Simulation summary

PBEsol gives Hf5Te6Se2 (C2/m) an energy of formation of -0.92 eV/atom.
r2SCAN predicts that Cu8NiCoPt4 (#10) has an energy of formation of -0.05 eV/atom.
r²SCAN+SOC gives Ti2Ni-type RhHf2 (remark: doubtful: it includes the strain energy of another functional's geometry) an energy of formation of -0.64 eV/atom. In experiments on it, the formation enthalpy is -201 kJ/mol (give or take 0.016).
PET-OMat-S (machine-learned potential) gives Sn3GeSi2 (#8) an energy of formation of 0.12 eV/atom.
rev-vdW-DF2 gives TaBa2S2Se2 (#139) (remark: doubtful: it includes the strain energy of another functional's geometry) an energy of formation of -1.75 eV/atom.
HSE06 gives CsAsH (C2/m) an energy of formation of -0.35 eV/atom.
SOGGA gives Hf5ZrCu10 (I4mm) (remark: doubtful: it includes the strain energy of another functional's geometry) an energy of formation of -0.12 eV/atom.
PET-OMAD-S (machine-learned potential) predicts that K4CuAgSbBi (#8) has an energy of formation of -0.29 eV/atom.
MACE-MPA-0 (machine-learned potential) gives GaCoRhHf (#216) an energy of formation of -0.68 eV/atom.
r²SCAN+D4 gives a sheet of MgCd2Cl6 (C2/m) (1 layer) (remark: doubtful: it includes the strain energy of another functional's geometry) an energy of formation of -1.61 eV/atom.
PET-OMAD-S (machine-learned potential) predicts that ordered Cd0.75Zn0.25Te (#26) has an energy of formation of -0.38 eV/atom.
r2SCAN gives Nb4NiInC2 (P-6m2) an energy of formation of -0.46 eV/atom.